Calculated properties

Task: estimate the DFT-LDA result for the (110) zinc-blende ZnS surface [F-43m] (5.7 Å film).
Answer: E_vac − E_CBM 3.9 eV
As measured, it has an electron affinity of 3.8 eV ((110) face, photoemission ionisation energy minus band gap).